First-principles data

crystal	symmetry	method	remark	formation energy from the elements [eV per atom]	measured
Cs2YbBrCl3	Cmcm	r²SCAN+D4	doubtful: it includes the strain energy of another functional's geometry	-2.58	-
Ni4GeSi	P4/mmm	r2SCAN	-	-0.28	-
Sr2PdLi	P4/mmm	OFR2	-	-0.24	-
Al5CdSr4	Amm2	r2SCAN	-	-0.24	-
Ir2NP3	P21	r2SCAN	-	-0.42	-
MoWZr10	P-1	HSE06	doubtful: it includes the strain energy of another functional's geometry	0.09	-
inverse spinel Fe2MgO4	Imma	vdW-DF-cx	doubtful: it includes the strain energy of another functional's geometry	-1.89	Fe2MgO4 (α, cubic, Fd-3m): formation enthalpy -1428 kJ/mol
FeHSn	Pmma	PBEsol	-	0.22	-
Ga2HfHg	P4/mmm	MS-PBEl	-	-0.32	-
BaBrLuTe2	P4/mmm	WC	-	-1.63	-
Al3Cr4Hf	P4/mmm	r2SCAN	-	-0.07	-
Cu2SnS3	Cc	WC	doubtful: it includes the strain energy of another functional's geometry	-0.35	formation enthalpy -263.8 kJ/mol (powder, measured enthalpy of 2CuS + SnS reaction)